Computed values

When SrCaAl4O8 (Pm) is calculated with SevenNet-0 (machine-learned potential), the formation energy is -3.0 eV per atom.
When Cu3Ni (Pm-3m) is calculated with DFT-r2SCAN, the elastic constant C44 is 92.76 GPa, the Poisson's ratio (Hill average) is 0.354, the longitudinal speed of sound in a polycrystal is 5.232 km/s, the transverse speed of sound in a polycrystal is 2.484 km/s and the elastic Debye temperature is 372.3 K.
When Hf5Au (Cmmm) is calculated with PET-MAD-S 1.6 (machine-learned potential) (remark: doubtful: it relaxed to a cell whose proportions differ from the given one's by over 8%), the volume is 21 Å³ per atom.
When Mg2Zn3SeTe4 (R3m) is calculated with DFT-PBEsol, the mean electron effective mass is 0.11 electron masses.
We ran DFT (LDA) on In3Bi2 (C2/m) and found that its calculated band gap is 0.0 eV.
We ran MACE-MPA-0 (machine-learned potential) on Hf3GeC (Cmcm) and found that its formation energy is -0.8 eV per atom.
We ran r2SCAN+D4 on MgHgZn2S4 (R3m) ((0001) in-plane biaxial strain of +1.2%) and found that its energy relative to the unstrained cell is 2.274 meV/atom and its mean in-plane stress, positive in tension is 1.388 GPa.
When GaAlB2N4 (R3m) ((0001) in-plane biaxial strain of -1%) is calculated with HSE06+BSE, the binding energy of the lowest direct exciton is 0.448 eV, the energy of the lowest bright exciton is 4.330 eV and the refractive index at 589 nm with excitons is 2.221.
When CsRb3K2As2 (P3m1) (-1% uniaxial strain along [0001]) is calculated with SevenNet-0 (machine-learned potential) (remark: without LO-TO splitting), the highest zone-center phonon frequency is 101 cm⁻¹.
When FeB-type TiSi (Pnma) (+1% biaxial strain in the (001) plane) is calculated with DFT-HSE06, the density of states within about 0.2 eV of the Fermi level is 0.187 states/eV per atom, the energy relative to the unstrained cell is 3.100 meV/atom and the mean in-plane stress, positive in tension is 3.219 GPa.
We ran WC on Ba2Hg (I4/mmm) and found that its density of states within about 0.2 eV of the Fermi level is 0.993 states/eV per atom and its mean Fermi velocity is 4.258 10⁵ m/s.
When NaCl-type BaO ((001) in-plane biaxial strain of -0.5%) is calculated with DFT-r2SCAN, the mean lattice thermal conductivity at 300 K is 3.851 W/(m K), the lattice thermal conductivity across the c axis at 300 K is 3.881 W/(m K), the lattice thermal conductivity along the c axis at 300 K is 3.791 W/(m K) and the mean lattice thermal conductivity at 300 K with a single isotope of each element is 3.857 W/(m K). When unstrained BaO (Fm-3m) is measured, the thermal conductivity is 2.3 W/(m K) (300 K) and the thermal conductivity is 3 W/(m K) (ceramic, 298 K).
We ran DFT-r2SCAN on Cu2GaBTe4 (I-4) (+0.5% uniaxial strain along [100]) and found that its energy relative to the unstrained cell is 0.125 meV/atom and its uniaxial stress, positive in tension is 0.325 GPa.
We ran DD-RSH-CAM+SOC on SrHgO2 (P63/mmc) (in the unit cell of CaHgO2) and found that its calculated smallest direct gap is 5.177 eV.
We ran DFT-r2SCAN on Rb2LiTlCl6 (Fm-3m) and found that its calculated band gap is 2.1 eV.
When Mo3Ru2Cu (P4/mmm) is calculated with TPSS (remark: doubtful: it includes the strain energy of another functional's geometry), the formation energy is 0.2 eV per atom.
We ran OFR2 on ErCu4Zn (F-43m) (in the unit cell of ScCu4Zn) and found that its density of states within about 0.2 eV of the Fermi level is 0.807 states/eV per atom, its spin polarisation near the Fermi level is -41.60 % and its largest spin moment on one atom is 2.685 μB.
When MgK2ZnH5F (I4mm) is calculated with DFT-r2SCAN, the volume is 12 Å³ per atom.
When Ag3Cl2At (Imm2) is calculated with PBEsol+SOC (remark: doubtful: it includes the strain energy of another functional's geometry), the formation energy is -0.2 eV per atom.
When ZnMoN2 (P63/mmc) is calculated with HSE12s, the calculated band gap is 0.9 eV.
When half-Heusler MgAuSn is calculated with DFT-PBEsol, the formation energy is -0.5 eV per atom.
When AgGaSeTe (Cc) is calculated with DFT-r2SCAN, the volume is 28 Å³ per atom.
When Cu2AlGaCl8 (C2) is calculated with DFT-r2SCAN, the formation energy is -1.3 eV per atom.
When MgSeO4 (Pmn21) is calculated with DFT-r2SCAN, the volume is 12 Å³ per atom.